DFT results

LuAgZn$_2$ (Fm$\bar{3}$m) by DFT (PBEsol) (remark: without LO-TO splitting) → ω$_{max}$(Γ) 179 cm-1
KTaO$_3$ (Pm$\bar{3}$m), P4mm symmetry prior to optimization by DFT (PBEsol) (remark: without LO-TO splitting) → ω$_{max}$(Γ) 533 cm-1; vs lab value: highest zone-centre phonon 543 cm⁻¹ (powder, 300 K, infrared reflectivity)
PbInN (P4/nmm) by DFT (r2SCAN) (remark: without LO-TO splitting) → ω$_{max}$(Γ) 541 cm-1
Ba$_2$TeI$_2$ (R$\bar{3}$m) by optB88-vdW (remark: without LO-TO splitting) → ω$_{max}$(Γ) 119 cm-1
δ′-Ti$_2$N, -3% (100) biaxial strain, out-of-plane dimension fixed by DFT (r2SCAN) (remark: without LO-TO splitting) → ω$_{max}$(Γ) 714 cm-1
Mn2P (P4/nmm), on the lattice of Mn2As by DFT (r2SCAN) (remark: without LO-TO splitting) → ω$_{max}$(Γ) 263 cm-1
BaSrPBr (R3m) by vdW-DF2 (remark: without LO-TO splitting) → ω$_{max}$(Γ) 229 cm-1
YPd2Ge2 (I4/mmm) by GAM (remark: without LO-TO splitting) → ω$_{max}$(Γ) 260 cm-1
Au$_3$BiS$_4$ (I$\bar{4}$2m) by rev-vdW-DF2 (remark: without LO-TO splitting) → ω$_{max}$(Γ) 270 cm-1
NbVO$_5$ (Pnma) by PET-OMAD-S (machine-learned potential) (remark: without LO-TO splitting) → ω$_{max}$(Γ) 1014 cm-1
ordered Ga$_{0.5}$Al$_{0.5}$As$_{0.75}$Sb$_{0.25}$ (C2) by DFT-LDA (remark: without LO-TO splitting) → ω$_{max}$(Γ) 357 cm-1
cubic Au1 N1 Ti3 (Pm-3m) by DFT-LDA (remark: without LO-TO splitting) → ω$_{max}$(Γ) 689 cm-1